Computed values

Crystal; Space group; Theory; Remark; Bulk-to-shear modulus ratio; Longitudinal wave velocity [km/s]; Speed of sound (transverse waves) [km/s]; Average elastic wave velocity v_m [km/s]; Debye characteristic temperature [K]; Minimum lattice contribution to the thermal conductivity [W/m-K]; lab value
Ca3Al2TiO8; P21; DFT-r2SCAN; -; 1.82; 8.77; 4.94; 5.50; 730; 2.1; -
ZnGaON; P3m1, No. 156; DFT-r2SCAN; -; 2.38; 6.47; 3.35; 3.75; 492; 1.4; -
Y₂IrB₆; Pbam, No. 55; DFT-r2SCAN; metallic, and in good metals electrons carry most of the heat; 1.24; 7.59; 4.74; 5.22; 704; 2.0; -
CrTa₂O₅N; P1, No. 1; r2SCAN+U; -; 2.06; 6.80; 3.69; 4.12; 548; 1.6; -
Y₂CoAs; Amm2, No. 38; DFT-r2SCAN; metallic, and in good metals electrons carry most of the heat; 1.51; 5.07; 3.01; 3.33; 356; 0.79; -
La₂YMgFe; P4/mmm, No. 123; DFT-r2SCAN; metallic, and in good metals electrons carry most of the heat; 2.22; 3.61; 1.92; 2.14; 206; 0.43; -
Y₄ScSe₅; I4/m, No. 87; DFT-r2SCAN; metallic, and in good metals electrons carry most of the heat; 2.26; 4.86; 2.56; 2.87; 299; 0.68; -
La₄PTeSe₂; P2/m, No. 10; r2SCAN+rVV10; metallic, and in good metals electrons carry most of the heat; 1.87; 4.43; 2.48; 2.76; 266; 0.55; -
Cu₂B₂Se₃S; C2, No. 5; DFT-r2SCAN; -; 1.81; 5.77; 3.25; 3.62; 426; 1.1; -
Sb₄Te₃; R-3m, No. 166; r2SCAN+rVV10; metallic, and in good metals electrons carry most of the heat; 1.55; 3.15; 1.85; 2.05; 192; 0.38; -
Hf₆InSn; Pm-3, No. 200; DFT-r2SCAN; metallic, and in good metals electrons carry most of the heat; 2.07; 3.87; 2.10; 2.34; 250; 0.58; -
YAP (YAlO₃); -; DFT-r2SCAN; -; 1.67; 8.39; 4.84; 5.38; 739; 2.1; longitudinal speed of sound = 8.13 km/s (at room temperature, from the elastic moduli and density), transverse speed of sound = 4.57 km/s (perovskite structure, polycrystal)
CaNiP2O7; P-1; r2SCAN+U; -; 2.28; 6.26; 3.29; 3.68; 489; 1.4; -
Cs₂ReO₃Cl₃; Pnma, No. 62; r2SCAN+rVV10; -; 2.27; 2.58; 1.36; 1.52; 155; 0.35; -
K4Al2Nb11O20F; I4/mmm; DFT-r2SCAN; -; 1.77; 7.16; 4.07; 4.52; 574; 1.5; -
BaTaNbS₆; P3, No. 143; r2SCAN+rVV10; -; 2.46; 3.33; 1.71; 1.91; 196; 0.45; -
BaRuO₅; R-3c, No. 167; DFT-r2SCAN; -; 2.05; 3.60; 1.96; 2.18; 255; 0.64; -
o'-P2O5; Pnma; r2SCAN+rVV10; -; 1.12; 6.01; 3.83; 4.21; 559; 1.5; P2O5 (amorphous): longitudinal speed of sound = 3936 m/s, Debye temperature = 307 K (from elastic constants)
orthorhombic Zr₃N₄; -; DFT-r2SCAN; -; 2.13; 7.29; 3.92; 4.37; 562; 1.6; -
Zr₂TiInN; P4/mmm, No. 123; DFT-r2SCAN; metallic, and in good metals electrons carry most of the heat; 2.79; 5.65; 2.78; 3.13; 361; 0.94; -
SrBiO(AsO₄); P-1, No. 2; DFT-r2SCAN; -; 1.49; 3.66; 2.18; 2.41; 286; 0.71; -
Cs₂PdCl₄; P4/mmm, No. 123; r2SCAN+rVV10; -; 1.76; 2.60; 1.48; 1.64; 148; 0.28; -
Mg₁₄GaAl; P-6m2, No. 187; DFT-r2SCAN; metallic, and in good metals electrons carry most of the heat; 1.98; 5.83; 3.20; 3.57; 382; 0.88; -
Hf₃Fe₂In; P4/mmm, No. 123; DFT-r2SCAN; metallic, and in good metals electrons carry most of the heat; 2.17; 4.05; 2.16; 2.42; 275; 0.68; -
Ba₂Cd; I4/mmm, No. 139; r2SCAN+rVV10; metallic, and in good metals electrons carry most of the heat; 1.70; 2.43; 1.39; 1.55; 129; 0.23; -
Y₂CrS₄; Pca2₁, No. 29; DFT-r2SCAN; -; 1.95; 5.65; 3.12; 3.47; 373; 0.86; -
Ta₂NbAl; P4/mmm, No. 123; DFT-r2SCAN; metallic, and in good metals electrons carry most of the heat; 2.38; 4.95; 2.57; 2.87; 330; 0.84; -
Y₂NiCu₃Al₄; P-4m2, No. 115; DFT-r2SCAN; metallic, and in good metals electrons carry most of the heat; 2.58; 5.47; 2.77; 3.10; 360; 0.93; -
BaMg₂Se₃; Immm, No. 71; r2SCAN+rVV10; -; 1.82; 4.43; 2.49; 2.77; 278; 0.60; -
Zn(OH)F; Pnma, No. 62; DFT-r2SCAN; -; 2.39; 5.25; 2.72; 3.05; 431; 1.3; -
Ta₅GaB₂; I4/mcm, No. 140; DFT-r2SCAN; metallic, and in good metals electrons carry most of the heat; 1.51; 5.54; 3.28; 3.64; 446; 1.1; -
Tm; R-3m, No. 166; DFT-r2SCAN; metallic, and in good metals electrons carry most of the heat; 1.43; 3.08; 1.85; 2.05; 196; 0.39; Tm (P63/mmc): longitudinal speed of sound = 3.02 km/s, transverse speed of sound = 1.77 km/s, Debye temperature = 200 K (compiled low-temperature limit)